MgCd3S2Se2 (R3m)
functional: PET-OMat-S (machine-learned potential)
remark: without LO-TO splitting
maximum zone-center phonon frequency (no LO-TO splitting): 305 cm-1

TaW3Mo4 (Pmmm)
functional: PET-OMat-S (machine-learned potential)
Hill-averaged shear modulus G_H: 120.7 GPa
polycrystalline Young's modulus (Hill): 314.0 GPa
VRH Poisson's ratio: 0.301
polycrystalline longitudinal elastic wave velocity v_l: 5.442 km s⁻¹
polycrystalline transverse sound velocity: 2.903 km s⁻¹
Debye temperature Θ_D from the average sound velocity: 381.7 K

Au3Li (P4/mmm), on the lattice of Au3Zn
functional: r2SCAN+SOC
DOS within ~0.2 eV of E_F: 0.290 states/eV per atom

Cd3Zn4S7 (R3m)
functional: GGA-PBEsol
remark: without LO-TO splitting
maximum zone-center phonon frequency (no LO-TO splitting): 339 cm-1

NbW2Mo9 (Immm), +1.5% biaxial strain in the (010) plane
functional: r2SCAN+SOC
calculated E_g: 0.0 eV

Na3TeF (Pm-3m), -1.6% biaxial strain in the (001) plane
functional: WC
calculated direct gap E_g,dir: 2.500 eV

KMg4SbBi2 (P4/mmm)
functional: PBEsol+D3(BJ)
remark: without LO-TO splitting
maximum zone-center phonon frequency (no LO-TO splitting): 276 cm-1

HfSnS2 (R-3m)
functional: r²SCAN
bulk resistivity × MFP, basal plane: 11.31 10⁻¹⁶ Ω m²
ρ_0λ along c: 25.25 10⁻¹⁶ Ω m²

ScGaCu2O4 (P-3m1), 1 + 1 superlattice
functional: PET-MAD-S 1.6 (machine-learned potential)
Debye temperature Θ_D from the average sound velocity: 474.1 K

CsLiPdH2 (I4mm)
functional: r²SCAN
remark: doubtful
average electronic part of the relative permittivity: 8.791
directionally averaged long-wavelength refractive index: 2.965

WNi (Cmcm)
functional: DFT-LDA
remark: doubtful
Fermi-surface average of v_F: 3.800 10⁵ m/s

BaCaAu2Bi2 (P-3m1)
functional: r²SCAN
heat of formation: -0.8 eV per atom

Ga3NPSb (P3m1)
functional: PET-MAD-S 1.6 (machine-learned potential)
C44: 34.63 GPa
VRH Poisson's ratio: 0.332
polycrystalline longitudinal elastic wave velocity v_l: 4.651 km s⁻¹
polycrystalline transverse sound velocity: 2.334 km s⁻¹
Debye temperature Θ_D from the average sound velocity: 288.4 K

VTa2N3 (R32)
functional: PET-MAD-S 1.6 (machine-learned potential)
Hill-averaged shear modulus G_H: 216.2 GPa
polycrystalline Young's modulus (Hill): 535.3 GPa
C11: 609.8 GPa
C12: 211.0 GPa
C13: 166.3 GPa
C33: 765.0 GPa

NbAu (P4/nmm)
functional: rev-vdW-DF2
C44: 49.50 GPa

WRuSi2 (P-6m2)
functional: r²SCAN
bulk resistivity × MFP, basal plane: 11.56 10⁻¹⁶ Ω m²
ρ_0λ along c: 25.14 10⁻¹⁶ Ω m²

SmYO2Br2 (Imma), +0.5% biaxial strain in the (001) plane
functional: rVV10
cell volume per atom: 21 Å3/atom

TlAsF6 (thallium hexafluoroarsenate) (R-3m)
functional: GGA-PBEsol
calculated direct gap E_g,dir: 4.864 eV

GaAl3P4 (P3m1)
functional: r²SCAN
min. optical phonon freq. at Γ (imag. as negative): 76.29 cm-1
average electronic part of the relative permittivity: 7.839
directionally averaged long-wavelength refractive index: 2.800
double refraction (n_e − n_o): 0.045

Nb3Cu2 (I4/mmm), on the lattice of V3Cu2
functional: GGA-PBEsol
remark: doubtful
unscreened plasma frequency along c: 5.499 eV

Mg3ZrAg4 (P4/mmm)
functional: MACE-MPA-0 (machine-learned potential)
cell volume per atom: 19 Å3/atom

Sn6Se5Te (C2/m)
functional: r²SCAN
crystal density: 6.093 g cm⁻³
mean distance to the closest neighbouring atom: 2.985 Å
cell parameter a: 7.427 Å
unit-cell edge length b: 12.93 Å
unit-cell edge length c: 7.444 Å
conventional unit cell angle β: 109.7 deg

WRu2Cu (Pmmm)
functional: optB88-vdW
cell volume per atom: 14 Å3/atom

MgBi2O6 (P42/mnm), +1% uniaxial strain along [001]
functional: r²SCAN
min. optical phonon freq. at Γ (imag. as negative): 68.79 cm-1

ZnNb2B6 (P6/mmm)
functional: HSE
cell volume per atom: 9 Å3/atom

BaAl2S4 (barium thioaluminate) (I422)
functional: r²SCAN
crystal density: 2.952 g cm⁻³
mean distance to the closest neighbouring atom: 2.407 Å
cell parameter a: 7.812 Å
unit-cell edge length c: 5.890 Å
mean distance between the barium site and the 8 closest atoms: 3.301 Å

LaAuN (P4/nmm)
functional: r²SCAN
cell volume per atom: 18 Å3/atom

KHI2 (I4/mcm)
functional: sX-LDA
min. optical phonon freq. at Γ (imag. as negative): 28.55 cm-1

SrCaSb4 (P-1), +1% biaxial strain in the (001) plane
functional: GGA-PBEsol
calculated E_g: 0.0 eV

Tl3SbS3 (Cm), on the lattice of In3SbS3
functional: DFT-LDA
calculated E_g: 0.0 eV
measured: unstrained Tl3SbS3 (R3m): band gap 1.8 eV

ScInS2 (R3m), -3.6% biaxial strain in the (0001) plane
functional: r2SCAN+rVV10
cell volume per atom: 21 Å3/atom

CaV2O6 (C2/m)
functional: GAM
heat of formation: -2.3 eV per atom
measured: formation enthalpy -2329 kJ/mol, or -2.682 eV/atom (298 K, Kubaschewski's thermochemical tables)